Compound, Symmetry, System, Method, Cell volume per atom [Å³ per atom], measured
ZnHg2SSe2, P3m1, -, PET-OMat-S (machine-learned potential), 21.9, -
BeCu2GeSe4, I-42m, -, DFT (r2SCAN), 20.3, -
copper aluminum titanium selenide (CuAlTiSe4), I-4, -, DFT (r2SCAN), 24.3, -
YSiGe, P63/mmc, -, DFT (PBEsol), 19.8, -
C10H2F4O2S, P-1, at 4 GPa, rVV10, 9.9, "C10H2F4O2S (P-1) at ambient pressure: volume 11.88 Å³/atom (120 K, diffraction)"
scandium zinc aluminum oxide (ScZn3AlO6), R3m, -2.25% biaxial strain in the (11-20) plane, DFT (r2SCAN), 11.0, -
Ru2CoAl4, R-3m, -, hybrid DFT (HSE06), 14.0, -
CuZrP2, P4/nmm, -, MS-B86bl, 15.0, -
intermetallic BaCaPb, Pnma, -, SevenNet-l3i5+D3(BJ) (machine-learned potential), 38.0, -
intermetallic Mg2Y3Sn, P-3m1, -2.4% biaxial strain in the (0001) plane, DFT (r2SCAN), 25.6, -
ordered In0.5Ga0.5P0.5Sb0.5, P3m1, -, PBE0-1/3, 26.8, -
Hf9Ni11, I4/m, at 2 GPa, hybrid DFT (HSE06), 15.3, -
intermetallic Zr2AgAuHg4, Amm2, -, hybrid DFT (HSE06), 20.3, -
ordered GaTe0.5S0.5, P4/mmm, at 4 GPa, DFT (PBEsol), 20.1, -
Cr2ZrTi2CN4, Imm2, -, PET-OMat-S (machine-learned potential), 10.0, -
ordered MgHfPt2Sb0.5As1.5, C2, -, DFT (r2SCAN), 19.6, -